First-principles data

PBEsol run on Al4BAs3Sb2 (#160) (remark: without LO-TO splitting) finished: ω_max(Γ) = 601 cm-1
SCAN+rVV10 run on SrIr3Ga2 (#191) finished: theoretical band gap E_g = 0.00 eV
LAK run on AlB2N3 (#44), -0.5% [010] uniaxial strain finished: strain energy per atom = 0.431 meV/atom, stress along the uniaxial loading direction (positive for tension) = -3.099 GPa
r²SCAN+D3(BJ) run on Lu4N2Te2Se (#12) finished: volume = 23.0 Å3/atom
r2SCAN run on Sr2HFCl2 (#115) (remark: doubtful) finished: harmonic mean of the directional hole effective masses = 1.938 m_0
HISS run on RbKBr2F2 (#63), (100) in-plane biaxial strain of -1.5% finished: theoretical smallest valence-to-conduction band gap at the same k-point = 4.278 eV
r2SCAN run on diplatinum silicide (#225) finished: bulk modulus = 232 GPa
HSE06 run on AgCuCdSnSe4 (I-4) finished: theoretical band gap E_g = 0.59 eV
HSE06 run on RhNiZn2 (#123) finished: theoretical band gap E_g = 0.00 eV
r²SCAN+rVV10 run on Al6AsN5 (P31m) finished: volume = 11.9 Å3/atom
MACE-MPA-0 (machine-learned potential) run on AcLuTe3 (Cmcm) finished: volume = 34.6 Å3/atom
HSE06+D3 run on 1T-platinum disulphide, +2.25% shear deformation between [1-100] and [0001] finished: theoretical smallest valence-to-conduction band gap at the same k-point = 1.619 eV, strain energy per atom = 0.628 meV/atom, shear stress component = 0.440 GPa
r2SCAN run on YNi4Sn (Cmmm), on the lattice of YNi4Ge finished: density of electronic states g(E) within roughly 0.2 eV on either side of the Fermi level = 0.632 states/eV per atom
r²SCAN+D3(BJ) run on CsRbTeSe (#156) finished: theoretical smallest valence-to-conduction band gap at the same k-point = 1.349 eV
HSE06 run on W2AuPd3 (#25), +2.4% [001] uniaxial strain finished: volume = 15.3 Å3/atom
MN15-L run on Hf3TiSe5Te3 (#156) finished: density of electronic states g(E) within roughly 0.4 eV on either side of the Fermi level = 0.258 states/eV per atom
SOGGA run on L12 TiCo3 (#221) finished: volume = 11.0 Å3/atom [experiment: volume = 11.38 Å³/atom (diffraction)]
PBEsol run on W2TaMo3 (P2/m), on the lattice of Ti2TaMo3 finished: electron-phonon resistivity at 300 K = 4.9 μΩ·cm
PBEsol+SOC run on MoMnFeAl (P4mm) finished: density of electronic states g(E) within roughly 0.2 eV on either side of the Fermi level = 0.459 states/eV per atom
PBEsol run on RbPbSbCl6 (#149) finished: bulk modulus = 12 GPa
evGW0@r²SCAN run on Ga2Al3N5 (#160), (0001) in-plane biaxial strain of -2.4% finished: theoretical band gap E_g = 4.26 eV [experiment: Ga2Al3N5 (alloy, P63mc): band gap = 5.0 eV (film, 10 K, band-edge photoluminescence peak)]
HSE06 run on K2CaPbO4 (P2/m) (remark: without LO-TO splitting) finished: ω_max(Γ) = 491 cm-1
r2SCAN run on NaTlBa2Br6 (#146) finished: volume = 40.0 Å3/atom
r2SCAN run on Rb2MgSnSe4 (#82) finished: density ρ = 3.901 g/cm3, mean nearest-neighbour (NN) spacing = 2.777 Å, unit cell dimension a = 7.745 Å, lattice parameter c = 8.941 Å, mean Rb-site bond distance (CN = 4) = 3.471 Å
PBEsol run on Hf2CrN (#71), cell parameters taken from Hf2TiN finished: magnetic moment per atom = 0.45 μ_B/atom
PBEsol run on magnesium boronitride (#194), (0001) in-plane biaxial strain of +0.75% finished: strain energy per atom = 0.862 meV/atom, mean in-plane stress σ_∥ (positive = tensile) = 1.587 GPa
PBEsol run on InGaAl2P2Sb2 (#3) (remark: doubtful: the gap is so narrow that the bands may be inverted) finished: harmonic mean of the directional hole effective masses = 0.171 m_0
PBEsol run on Na2AgAsSe4 (I-4) (remark: without LO-TO splitting) finished: ω_max(Γ) = 271 cm-1
r²SCAN+rVV10 run on Ti2Al (#189) finished: E_f = -0.28 eV/atom
r2SCAN run on nickelous oxide (#131) finished: bulk modulus = 215 GPa [experiment: NiO (low-pressure distorted rock salt, Fm-3m): bulk modulus = 192 GPa (powder, 295 K, synchrotron XRD in diamond anvil cell)]
vdW-DF-cx run on In2Te (#63), +2% (100) biaxial strain, out-of-plane dimension fixed finished: density of electronic states g(E) within roughly 0.2 eV on either side of the Fermi level = 0.414 states/eV per atom, strain energy per atom = 4.980 meV/atom, mean in-plane stress σ_∥ (positive = tensile) = 1.189 GPa
PET-OMat-S (machine-learned potential) run on HfTiS4 (#31) finished: E_f = -1.30 eV/atom